Calculated properties

BaCaGa [P4/nmm], (101) surface, 12.9 Å film | vdW-DF3-opt2 | calculated band gap 0.00 eV
AsSeCl [P63mc], nanosheet, 1-layer | HISS | calculated band gap 2.45 eV
Pt3V, slab cut parallel to the (001) plane, film thickness ca. 9 Å, {0001} surface in the underlying hexagonal setting, Rh substitution at the outermost Pt positions | HSEsol | calculated band gap 0.00 eV
(110)-oriented CaSrBa2 surface [F-43m], 16.6 Å thick film | r²SCAN+SOC | calculated band gap 0.00 eV
In4AlAs2Sb3 [Cm] | vdW-DF2 | calculated band gap 0.00 eV
(11-20)-oriented cadmium metastannate surface [R3c], 8.3 Å thick film | HISS+SOC | calculated band gap 3.08 eV; vs experiment: bulk CdSnO3 (Pnma): band gap = 3.0 eV (powder)
(001)-oriented IrTaSi surface [Pnma], 10.9 Å thick film | hybrid DFT (HSE06) | calculated band gap 0.00 eV
NbZr2, slab cut parallel to the (100) plane, approx. thickness 8 Å, Ta instead of the outermost Nb | DFT-PBEsol | calculated band gap 0.00 eV
Sb4Sc3BiSe6Te6 [Pm] | HSE06+D3 | calculated band gap 0.92 eV
(110)-oriented Ba2PoMnO6 surface [Fm-3m], 8.7 Å thick film | DFT-PBEsol (remark: not the ground state) | calculated band gap 0.00 eV
(11-20)-oriented SnAuBa surface [P-6m2], 4.9 Å thick film | hybrid DFT (HSE06) | calculated band gap 0.00 eV
La2GeI2 [P-3m1], sheet, 1 layer | rVV10 | calculated band gap 0.40 eV